First-principles data

Q: What does optB88-vdW give for PtAg15 in P-6m2?
A: The DOS near E_F (about ±0.4 eV) is 0.292 states/eV per atom.

Q: What does r²SCAN give for Ti6Al3C2N in P6_322, no. 182 ((0001) plane strained biaxially by +1.5%)?
A: The DOS near E_F (about ±0.4 eV) is 0.375 states/eV per atom, the elastic strain energy is 6.061 meV per atom and the avg. in-plane stress (+ = tension) is 5.088 GPa.

Q: What does MS1 give for VPd4Au3 in Fmmm, no. 69?
A: The DOS near E_F (about ±0.4 eV) is 0.701 states/eV per atom and the largest on-site spin moment is 1.795 Bohr magnetons.

Q: What does rMS-RPBEl give for ScTi3Bi2P2 in P3m1, no. 156 (P3m1 atomic arrangement with 26% mixed pairs) (remark: doubtful: a label or description may not fit the structure that was computed)?
A: The DOS near E_F (about ±0.4 eV) is 0.598 states/eV per atom.

Task: estimate the LDA result for Pt5SSe4Te5 in P3m1, no. 156 (ε_biax = +1% in the (0001) plane, all other strains zero).
Answer: DOS near E_F (about ±0.4 eV) 0.377 states/eV per atom

Task: estimate the HISS+SOC result for Cu9In2Ge in P4/mmm, no. 123 ((110) plane strained biaxially by +1%).
Answer: DOS near E_F (about ±0.4 eV) 0.246 states/eV per atom, elastic strain energy 1.889 meV per atom and avg. in-plane stress (+ = tension) 2.057 GPa

Task: estimate the r²SCAN result for YCo3 in R-3m, no. 166 (uniaxial strain ε = +2.4% along [0001]).
Answer: DOS near E_F (about ±0.4 eV) 1.037 states/eV per atom, spin polarisation near the Fermi level -64.86 % and largest on-site spin moment 1.669 Bohr magnetons
When unstrained YCo3 (R-3m) is measured, the ordered moment is 0.4 μB (single crystal, for Co, polarised neutron diffraction).

Task: estimate the PBEsol result for VAu3 in Pm-3m, no. 221 (spin arrangement: tetrahedral).
Answer: DOS near E_F (about ±0.4 eV) 1.263 states/eV per atom, largest on-site spin moment 2.419 Bohr magnetons and relative energy (FM start = 0) 136.2 meV per V atom

Task: estimate the PBEsol result for Au6ZnGa in Cmmm, no. 65.
Answer: DOS near E_F (about ±0.4 eV) 0.280 states/eV per atom and energy relative to the Fmmm ordering 0.248 meV per atom

Q: What does r²SCAN give for Co6LiZnGa4 in I4/mmm, no. 139 ((100) plane strained biaxially by +1%)?
A: The DOS near E_F (about ±0.4 eV) is 0.660 states/eV per atom, the elastic strain energy is 2.480 meV per atom and the avg. in-plane stress (+ = tension) is 3.388 GPa.

Task: estimate the HSEsol result for Ru2BC in P-6m2 (remark: doubtful: the average over energy may be far from the value at the Fermi level itself, and can even change the other way).
Answer: DOS near E_F (about ±0.4 eV) 0.248 states/eV per atom

Task: estimate the BEEF-vdW result for Mg2HfZrRh2Ga2 in P-4m2, no. 115 (P-4m2 atomic arrangement with 33% mixed pairs).
Answer: DOS near E_F (about ±0.4 eV) 0.446 states/eV per atom

Task: estimate the OFR2 result for BaMoW2Se3 in P21/m.
Answer: DOS near E_F (about ±0.4 eV) 0.414 states/eV per atom

Task: estimate the HSE12s result for V3Hf2Ta3C8 in P2/m, no. 10.
Answer: DOS near E_F (about ±0.4 eV) 0.317 states/eV per atom

Task: estimate the LDA result for Mo2Re2S5Te3 in P3m1.
Answer: DOS near E_F (about ±0.4 eV) 0.451 states/eV per atom

Task: estimate the PBEsol result for CrZr2NbN4 in I-4m2, no. 119 (FM).
Answer: DOS near E_F (about ±0.4 eV) 0.427 states/eV per atom, spin polarisation near the Fermi level 17.92 % and largest on-site spin moment 2.663 Bohr magnetons

Q: What does LDA give for Mo2C in Pnma, no. 62?
A: The DOS near E_F (about ±0.4 eV) is 0.516 states/eV per atom.

Task: estimate the TPSS result for HfNbCS in P-6m2, no. 187.
Answer: DOS near E_F (about ±0.4 eV) 0.338 states/eV per atom

Task: estimate the PBEsol result for Cs2PbCrCl6 in Fm-3m, no. 225 (NM calculation).
Answer: DOS near E_F (about ±0.4 eV) 0.872 states/eV per atom and energy relative to the FM-initialized state 1969 meV per Cr atom

Q: What does PBEsol give for HfMn3Ga8 in P3m1, no. 156 (pressure: 6 GPa)?
A: The DOS near E_F (about ±0.4 eV) is 0.443 states/eV per atom, the spin polarisation near the Fermi level is 7.61 % and the largest on-site spin moment is 3.080 Bohr magnetons.

Task: estimate the v2-sregTM result for ScCoBC in Pmc2_1, no. 26.
Answer: DOS near E_F (about ±0.4 eV) 0.594 states/eV per atom

Task: estimate the r2SCAN+rVV10 result for WSi2 in Pnma, no. 62 ((001) plane strained biaxially by -0.8%).
Answer: DOS near E_F (about ±0.4 eV) 0.093 states/eV per atom

Task: estimate the HSE06 result for Ti2NbCu6Al3 in P4/mmm, no. 123 ((001) plane strained biaxially by -0.5%).
Answer: DOS near E_F (about ±0.4 eV) 0.385 states/eV per atom, spin polarisation near the Fermi level 3.12 %, largest on-site spin moment 0.864 Bohr magnetons, elastic strain energy 0.110 meV per atom and avg. in-plane stress (+ = tension) -0.480 GPa

Q: What does PBEsol give for Ti2Co3Zn in P-3m1, no. 164?
A: The DOS near E_F (about ±0.4 eV) is 0.790 states/eV per atom.